DFT results

orthorhombic Fe<sub>3</sub>Al<sub>2</sub> intermetallic (Fdd2, #43) by PET-OMat-S (machine-learned potential) (remark: without LO-TO splitting) => highest-frequency Γ mode without LO–TO splitting 382 cm^-1
WTe3 (Cmcm) by r2SCAN => density of states within about 0.2 eV of the Fermi energy 0.364 states/eV per atom
1:2 ordered perovskite barium cobalt niobate by PET-OMat-S (machine-learned potential) (remark: without LO-TO splitting) => highest-frequency Γ mode without LO–TO splitting 739 cm^-1; vs lab value: highest zone-centre phonon = 780 cm⁻¹ (polycrystal, Raman)
Fe2CoMn3 (P2/m) by PBEsol+SOC => calculated band gap 0.00 eV